DFT results

With r²SCAN+rVV10, we obtain for BaI2 (P4/nmm) a volume per atom of 43.2 A^3/atom. As measured, BaI2 (Pnma) has a volume of 42.18 Å³/atom (diffraction).

With r²SCAN+rVV10, we obtain for TeO2 (P42/ncm) a net magnetic moment μ of 0.00 μB/atom.

With r²SCAN, we obtain for BaGdScO$_{4}$ (Cmcm) a maximum on-site magnetic moment of 6.84 μB, a magnetization of 0.00 T and a min(E$_{non}$-FM) − E$_{FM}$ of -3 meV per magnetic atom.

With r²SCAN, we obtain for Rb$_{2}$K$_{4}$O$_{3}$ (Cmcm) a net magnetic moment μ of 0.00 μB/atom.

Calculations on ReNCl$_{4}$ (I4) with r²SCAN+U+rVV10 yield a calculated minimum direct band gap of 1.36 eV.

Calculations on Rb2Pd3Se4 (Fddd) (start: r²SCAN) with G0W0@r²SCAN yield an offset of the smallest direct gap above the band gap in G0W0 starting from r2SCAN of 0.10 eV.

Calculations on Hg$_{2}$Pd$_{3}$VSe$_{6}$ (P$\bar{3}$m1) (double counting: fixed, kelvin: 600) with PBEsol+DMFT at 600 K with a fixed double counting yield a magnetic-ion character at the poorer band edge in DMFT, set to 0 if gapless or if a wide band determines the gap of 0.0 %.

With GGA-PBE, we obtain for Ta$_{2}$S (P4/nmm) an E$_{form}$ of -0.58 eV per atom.

With r²SCAN+U, we obtain for ScMoBr$_{6}$ (Pmma) a volume per atom of 33.3 A^3/atom.

With r²SCAN+rVV10, we obtain for NaTiF$_{5}$ (P2$_{1}$/m) a compression modulus of 34 GPa.

With r²SCAN, we obtain for LuRhPdBi (F$\bar{4}$3m) a ρ of 12.86 g/cm³, an energy relative to competing phases of 128 meV/atom, an atomisation energy per atom of 4.66 eV per atom and a Fermi-level density of states of 0.54 per eV per atom.

Calculations on RbTi$_{2}$O$_{3}$N (P$\bar{1}$) with r²SCAN+rVV10 yield a ρ of 3.93 g/cm³, an energy relative to competing phases of 39 meV/atom and an atomisation energy per atom of 6.09 eV per atom.